Formula	Space group	System	Theory	Result	expt.
Sr2V2AsO3	P2/c	-	r²SCAN	formation energy from the elements -2.3 eV/atom	-
Cu2FeInSe4	I-42m	-	r2SCAN+rVV10	formation energy from the elements -0.4 eV/atom	-
Zr3Ni6Be2	Im-3m	-	r²SCAN	net magnetic moment μ 0.0 μB per atom	-
Zr3C2Bi3	C2/m	-	r²SCAN	volumetric mass density 8.57 g/cc; E_compound − E_competing phases 81 meV atom⁻¹; E_coh per atom 5.50 eV/atom; N(E_F) 0.30 per eV per atom	-
AuSeO3	P-1	(010)-oriented surface	r2SCAN+rVV10	EA (semi-local DFT) 4.93 eV; ionisation energy I at the semilocal level 6.20 eV	-
Nb8O9N7	Pmm2	-	r²SCAN	formation energy from the elements -2.0 eV/atom	-
CoPt2Cu	P4/mmm	-	r²SCAN	cell volume per atom 13 Å3/atom	-
Zr4N5H	Cm	-	GGA-PBEsol	formation energy from the elements -1.6 eV/atom	-
HfTi2Sn3B2O9N2	P312	-	r²SCAN	formation energy from the elements -2.3 eV/atom	-
Ta5GaSi3	Pnma	(001)-oriented surface	r²SCAN	E_vac − E_F 4.3 eV	-
LiAlSiTe4	I-4	(100) surface	r2SCAN+rVV10	surface energy σ 0.5 J m⁻²	-
InHf2S4	R-3m	-	r²SCAN	volumetric mass density 5.67 g/cc; E_coh per atom 5.34 eV/atom; N(E_F) 0.336 per eV per atom	-
Mn20Co59	I-4	-	r²SCAN	bulk modulus K 181 GPa	-
W2AlGeSi2	P4mm	(001)-oriented surface	r²SCAN	surface energy σ 1.8 J m⁻²	-
Cu2CdSnSeS3	Cm	-	HSE	calculated E_gap 1.0 eV	-
Al	Pm	-	r²SCAN	volumetric mass density 2.64 g/cc; E_compound − E_competing phases 63 meV atom⁻¹; E_coh per atom 3.53 eV/atom; N(E_F) 0.36 per eV per atom	Al (Fm-3m): cohesive energy 330 kJ/mol; Al (phase not stated): density 2.7 g/cm³ (293 K, cubic)
Mo2Pd	P-1	-	r²SCAN	bulk modulus K 237 GPa	-
Co2TiSi	Fm-3m	-	r²SCAN	net magnetic moment μ 0.5 μB per atom	saturation moment per atom 0.4725 μB (polycrystal, 2 K, SQUID-VSM saturation magnetization)
CaSb2O4	P42/mbc	-	r2SCAN, with faces that a learned potential relaxed and DFT didn't	E_f (5 nm NP, from slabs relaxed by MLIP, not DFT) -1.889 eV/atom	-
Al3BC	P6_3/mmc	-	r²SCAN	bulk modulus K 153 GPa	-
Al3HS4	C2	-	r²SCAN	formation energy from the elements -0.9 eV/atom	-
MnGe	P63/mmc	(10-10) surface	r²SCAN	E_vac − E_F 4.7 eV	-
LiBeGaAs2	P-4m2	-	r²SCAN	cell volume per atom 18 Å3/atom	-
BaHgS2	Pmc21	-	r²SCAN	formation energy from the elements -1.4 eV/atom	-
Ta37As5Se12	P4mm	-	r2SCAN+rVV10	cell volume per atom 18 Å3/atom	-
K40Cu7AsO16Se8	Imm2	-	HSEsol	cell volume per atom 26 Å3/atom	-
CePt8	I4/mmm	compare: mixture	BEEF-vdW against the same mixture relaxed again	formation energy from competing phases (BEEF-vdW) 47 meV atom⁻¹	-
CsLa4Zn2GeAsO5	P2_1/m	-	r²SCAN	cell volume per atom 20 Å3/atom	-
In2GaN3	P6_1	-	r²SCAN	bulk modulus K 155 GPa	-
thallous tungstate (Tl2WO4)	P-1	-	r2SCAN+rVV10	volumetric mass density 8.47 g/cc; E_coh per atom 5.23 eV/atom	Tl2WO4 (hexagonal): density 7.854 g/cm³
ZrNi2Si2	I4/mmm	-	r²SCAN	formation energy from the elements -0.8 eV/atom	-
Mg8Cd16Zn7PdO32	C2/m	-	r2SCANh	formation energy from the elements -1.7 eV/atom	-